{"formula": "Cu2F6Sn", "sg": "#12", "xc": "DFT (r2SCAN)", "theoretical energy gap [eV]": 0.34}
{"formula": "Pd on Rh(100) (substrate temperature 410 K, deposition rate 0.2 ML/s)", "xc": "PBE hop and exchange barriers with kinetic Monte Carlo", "fraction of atoms exchanged into the seed layer [%]": 0.0}
{"formula": "AsBe2I", "sg": "#164", "xc": "HSE06+D3", "theoretical energy gap [eV]": 0.71}
{"formula": "gamma-Ca2O4Si", "xc": "an estimate of Eu²⁺'s light (r2SCAN+U ΔSCF and a learned potential's force constants, scaled to measurement)", "predicted 5d → 4f emission energy E_em of Eu²⁺ [eV]": 1.35}
{"formula": "BaSrTi2O6", "sg": "I4mm", "xc": "hybrid DFT (HSE06)", "theoretical energy gap [eV]": 3.33, "expt.": "Ba0.5Sr0.5TiO3 (alloy, Pm-3m): optical gap = 3.05 eV (film, spin-coated at 5500 rpm on Si, annealed at 850 C, Tauc plot from reflectance)"}
{"formula": "BAs, doped with 10^18.75 cm⁻³ Be, grown at 900 °C with anion share 0.5", "xc": "VASP (PBEsol with hybrid band edges)", "remark": "an upper limit", "log10(compensating charge concentration [cm^-3])": 12}
{"formula": "Cu2KS2(105)", "sg": "#139", "xc": "DFT (PBE)", "surface formation energy [J/m^2]": 0.33}
{"formula": "YOBr", "sg": "Pmmn", "case": "(001) surface", "xc": "r2SCAN+rVV10", "surface formation energy [J/m^2]": 0.10}
{"formula": "CuSe2Y", "sg": "#10", "xc": "hybrid DFT (HSE06)", "theoretical energy gap [eV]": 1.61}
{"formula": "Ag2Au3S5", "sg": "#12", "case": "neutral Ag vacancy, Ag-rich", "xc": "DFT (r2SCAN)", "ΔE_f [eV]": 1.19}
{"formula": "Ruddlesden–Popper LaNaO4Ti", "xc": "DFT (r2SCAN)", "volumetric mass density [g/cm³]": 4.91, "signed distance to the hull of all other phases (positive above) [meV atom⁻¹]": 2, "energy of cohesion [eV atom⁻¹]": 6.25}
{"formula": "AuSbTe", "sg": "#15", "xc": "r2SCAN+rVV10", "volumetric mass density [g/cm³]": 9.09, "signed distance to the hull of all other phases (positive above) [meV atom⁻¹]": -38, "energy of cohesion [eV atom⁻¹]": 3.16}
{"formula": "fcc Cs", "case": "no spin", "xc": "r2SCAN+rVV10", "volumetric mass density [g/cm³]": 1.86, "energy of cohesion [eV atom⁻¹]": 0.78, "density of states at the Fermi energy [per eV per atom]": 1.191, "expt.": "Cs (Im-3m): density = 1.9 g/cm³, cohesive energy = 76 kJ/mol, or 0.788 eV per atom (atomisation enthalpy)"}
{"formula": "ThFeC2", "sg": "Amm2", "xc": "DFT (r2SCAN)", "ΔH_f [eV atom⁻¹]": -0.24}
{"formula": "BiNa2O6Ta(11-20)", "sg": "#146", "xc": "band alignment in G0W0 (on r2SCAN's bands)", "G0W0 ionization potential [eV]": 7.61, "electron affinity χ of the lowest-energy surface from G_0W_0 [eV]": 4.53}
{"formula": "L10 CuAu", "sg": "P4/mmm", "case": "(001) surface", "xc": "DFT (PBE)", "WF [eV]": 4.78}
{"formula": "CPbSc3(100)", "sg": "#221", "xc": "DFT (r2SCAN)", "surface formation energy [J/m^2]": 1.28}
{"formula": "MgMoO3", "sg": "#12", "xc": "HSE06 with spin-orbit coupling", "HSE06 direct–fundamental gap difference including SOC [eV]": 0.03, "decrease in the HSE06 bandgap on including SOC [eV]": 0.00}
{"formula": "AlGaAs2 region 1 µm thick with a doping level of 1 × 10¹⁵ cm⁻³", "xc": "VASP (mBJ)", "reverse bias at breakdown [V]": 41.8, "ionization threshold energy for electrons [eV]": 3.13}
{"formula": "N2Se3Sm4", "sg": "#12", "xc": "DFT (r2SCAN)", "volumetric mass density [g/cm³]": 6.51, "signed distance to the hull of all other phases (positive above) [meV atom⁻¹]": -31}
{"formula": "I6SnTh", "sg": "#163", "case": "In-on-Sn substitution", "xc": "r2SCAN+rVV10", "total Huang-Rhys (HR) factor of the defect centre": 32.3, "room-temperature emission bandwidth [eV]": 0.37}
{"formula": "HfO4Sn", "sg": "#65", "xc": "DFT (r2SCAN)", "static dielectric constant κ": 16.4}
{"formula": "LiNbO6Sr3", "sg": "#167", "xc": "DFT (r2SCAN)", "volumetric mass density [g/cm³]": 4.92, "signed distance to the hull of all other phases (positive above) [meV atom⁻¹]": -13, "energy of cohesion [eV atom⁻¹]": 5.78}
{"formula": "CsCuO", "sg": "Cmcm", "xc": "r2SCAN+rVV10", "volume per atom [Å3/atom]": 25.2, "expt.": "volume = 25.60 Å³/atom (diffraction)"}
{"formula": "FeMnO6Sr2", "sg": "#123", "xc": "DFT (r2SCAN)", "total magnetic moment per atom [Bohr magnetons per atom]": 0.00}
{"formula": "BaGeNi", "sg": "#62", "xc": "DFT (r2SCAN)", "ΔH_f [eV atom⁻¹]": -0.55}
{"formula": "CaCrO4", "sg": "I41/amd", "xc": "r2SCAN+rVV10", "ΔH_f [eV atom⁻¹]": -2.56, "expt.": "formation enthalpy = -1379.1 kJ/mol (single crystal, 298 K)"}
{"formula": "CmZnAsO", "sg": "#129", "xc": "DFT (r2SCAN)", "ΔH_f [eV atom⁻¹]": -1.92}
{"formula": "Br2ClK2Na5O2", "sg": "#139", "xc": "DFT (r2SCAN)", "theoretical minimum direct band gap [eV]": 2.55}
{"formula": "BGa3Mo2Zr3(11-20)", "sg": "#193", "xc": "DFT (r2SCAN)", "surface formation energy [J/m^2]": 2.02}
{"formula": "NbPt(111)", "sg": "#63", "xc": "DFT (PBE)", "WF [eV]": 4.48}
{"formula": "GaIn3As3P at −1% strain", "xc": "DFT (PBEsol)", "formation energy relative to the binaries [meV atom⁻¹]": 33.9}